formula	symmetry	theory	volume [Å³ per atom]	observed
TlLa3	#221	PBEsol	30.7	volume 33.75 Å³/atom (diffraction)